Computed values

* Se (space group Pm-3m): revPBE+D3(BJ) mean atomic volume 21 Å^3/atom [measured: Se (P21/c): volume = 29.25 Å³/atom (150 K, diffraction)]
* HfS2, freestanding sheet: PET-OMAD-S (machine-learned potential) softest optical mode frequency at q = 0 (negative if unstable) 137.2 cm-1